Calculated properties

AgGaSbCl (space group R3m), (11-20) surface, 8.7 Å film | HSE06+D3(BJ) | calculated energy gap 2.14 eV
(001) iron monoboride surface (space group Pnma, #62), 5.9 Å thin film | revPBE | electron work function 4.42 eV; vs observed: FeB (Pnma): work function = 3.6 eV
KLaTiO4 (space group P4/nmm), (100) surface, 3.8 Å film | DFT-PBEsol | average nearest-neighbour interatomic distance 2.057 Å | height difference between the highest and lowest nuclei in the film 4.181 Å | minimum interatomic distance 1.713 Å
disodium disulfide (space group P31m, #157), neutral H interstitial defect (Hᵢ), 36 atoms per supercell | DFT-PBEsol | largest atomic shift in the host crystal 0.633 Å
antimony(III) selenide, sheet | optB88-vdW | conduction band minimum below the vacuum level 5.07 eV
(112̄0) PtCoO₂ delafossite surface, 4.2 Å thin film | DFT-PBE (remark: doubtful: it includes the strain energy of another functional's geometry) | γ_surf 1.65 J/m²
(111) cubic titanium dihydride surface, 10.2 Å thin film | DFT-PBE | calculated energy gap 0.00 eV; vs observed: bulk TiH2 (Fm-3m): band gap = 0 eV (metallic, no gap)
TiNb₃C₂N₂ (space group P6̄m2, #187), neutral C vacancy (VC), 32-atom supercell, referenced to the pure elements | PET-MAD-S 1.6 (machine-learned potential) | formation enthalpy 0.95 eV
(001) β-tin elemental silicon surface (space group I4₁/amd, #141), 12.4 Å thin film | DFT-PBEsol | electron work function 4.59 eV; vs observed: Si (Fd-3m): work function = 4.8 eV (single crystal, (001) face, clean 2x1 reconstructed surface, doping below 1e18 cm-3, photoemission yield spectroscopy)
(010) M'-yttrium orthotantalate surface (space group P2/c, #13), 5.5 Å thin film | DFT-PBE | IP 7.64 eV
PbSiGe2 (space group I-42d) | PET-OMAD-S (machine-learned potential) | bulk modulus K 55 GPa
(001) Au₃Ag₂ surface (space group Immm, #71), 14.3 Å thin film | DFT-PBE | electron work function 4.05 eV